- PdPtF<sub>6</sub> (R-3): DFT-PBE average volume per atom 14.4 Å^3/atom; vs experimental value: volume = 13.11 Å³/atom (diffraction)
- WMoN2 (Pmm2): PET-OMat-S (machine-learned potential) average volume per atom 10.3 Å^3/atom
- rock salt LaSb (Fm-3m): DFT-PBEsol average volume per atom 33.5 Å^3/atom; vs experimental value: volume = 34.17 Å³/atom (diffraction)
- GeSi3O8 (C2), -1.5% biaxial strain in the (001) plane: DFT-PBEsol average volume per atom 14.3 Å^3/atom
- awaruite (FeNi<sub>3</sub>): DFT (LDA) average volume per atom 10.2 Å^3/atom; vs experimental value: volume = 11.14 Å³/atom (diffraction)
- ordered Pd<sub>2</sub>Ge<sub>0.5</sub>Si<sub>0.5</sub> (P-6m2): PET-OMat-S (machine-learned potential) average volume per atom 14.9 Å^3/atom
- AgFeOTe (R3m): PET-OMat-S (machine-learned potential) (remark: not the ground state) average volume per atom 21.0 Å^3/atom
- GeSi<sub>2</sub> (P3m1): DFT-PBE average volume per atom 21.4 Å^3/atom
- ordered Hf<sub>0.75</sub>Zr<sub>0.25</sub>N (Cmmm), (001) in-plane biaxial strain of +1%: SevenNet-0 (machine-learned potential) average volume per atom 12.0 Å^3/atom
- ZnTe (F-43m), (001) in-plane biaxial strain of +1.6%: PET-OMAD-S (machine-learned potential) average volume per atom 28.4 Å^3/atom; vs experimental value: unstrained ZnTe (F-43m): volume = 28.22 Å³/atom (diffraction)
- CdBiO<sub>2</sub>Cl (Cmcm): r2SCAN+rVV10 average volume per atom 17.7 Å^3/atom; vs experimental value: CdBiO2Cl (P21/m): volume = 18.65 Å³/atom (293 K, diffraction)
- LiMg2Zn (Fm-3m): DFT-PBE average volume per atom 18.2 Å^3/atom
- MnCoPd<sub>3</sub>Ni<sub>3</sub> (P-4m2), (001) in-plane biaxial strain of -3%: DFT-r2SCAN average volume per atom 12.5 Å^3/atom
- Sr<sub>5</sub>Ag<sub>4</sub>Al (P4/mmm): SevenNet-l3i5 (machine-learned potential) average volume per atom 31.4 Å^3/atom
- PbZrO3 (Amm2), -1.6% uniaxial strain along [100]: PET-OMAD-S+D3(BJ) (machine-learned potential) average volume per atom 14.0 Å^3/atom; vs experimental value: unstrained PbZrO3 (Amm2): volume = 14.36 Å³/atom (diffraction)
- K<sub>2</sub>HgO<sub>2</sub> (I4/mmm): CHGNet 0.3.0 (machine-learned potential) average volume per atom 22.8 Å^3/atom; vs experimental value: volume = 21.47 Å³/atom (diffraction)
- PtAu<sub>4</sub> (Im-3m): DFT-r2SCAN average volume per atom 21.7 Å^3/atom
- Zr<sub>2</sub>Nb<sub>2</sub>WC<sub>5</sub> (R-3m): revPBE average volume per atom 11.9 Å^3/atom
- NiMn (R-3m): DFT (LDA) (remark: doubtful) average volume per atom 10.0 Å^3/atom; vs experimental value: NiMn (P4/mmm): volume = 11.89 Å³/atom (diffraction)
- spinel Sc<sub>2</sub>MnS<sub>4</sub>, -0.8% [001] uniaxial strain: SevenNet-0 (machine-learned potential) average volume per atom 21.3 Å^3/atom; vs experimental value: unstrained Sc2MnS4 (Fd-3m): volume = 21.30 Å³/atom (diffraction)
- cubic SrTiO3 (Pm-3m): PBE+U average volume per atom 12.4 Å^3/atom; vs experimental value: volume = 11.91 Å³/atom (diffraction)
- PbGe (F-43m): MS2 average volume per atom 31.1 Å^3/atom
- In<sub>4</sub>GaP<sub>3</sub>As<sub>2</sub> (R3m): DFT-PBEsol average volume per atom 25.4 Å^3/atom
- CoPdNi<sub>2</sub> (Pmm2), (010) in-plane biaxial strain of +1.2%: PET-OMat-S (machine-learned potential) average volume per atom 12.3 Å^3/atom
- NaAgIn<sub>2</sub>S<sub>4</sub> (C2/m), at p = 1 GPa: DFT-PBEsol average volume per atom 19.8 Å^3/atom
- SiO<sub>2</sub> (P6<sub>2</sub>22), (0001) in-plane biaxial strain of +3%: non-SCC DFTB (tight binding) average volume per atom 13.3 Å^3/atom; vs experimental value: unstrained SiO2 (P6222): volume = 13.23 Å³/atom (diffraction)
- tetragonal LaOCl (P4/nmm): PET-OMAD-S (machine-learned potential) average volume per atom 19.7 Å^3/atom; vs experimental value: volume = 19.46 Å³/atom (diffraction)
- CsTlVO<sub>3</sub> (Cmcm): PBE+U average volume per atom 20.9 Å^3/atom
- Pb3Si7 (R3m): PET-MAD-S 1.6 (machine-learned potential) average volume per atom 26.0 Å^3/atom
- TiSi<sub>3</sub>O<sub>8</sub> (Cmmm): DFT-PBEsol average volume per atom 8.5 Å^3/atom
- MnI<sub>2</sub> (C2/m): rev-vdW-DF2 average volume per atom 32.7 Å^3/atom
- Nb<sub>2</sub>C (P-3m1), at p = 12 GPa: DFT-PBEsol average volume per atom 13.2 Å^3/atom